How well do first-principles methods describe C8H6Br2Cl2CuN4 (P21/c)?

Volume. Calculations give 13.15 Å³/atom with r2SCAN+rVV10. Measurements give 13.50 Å³/atom (130 K, diffraction).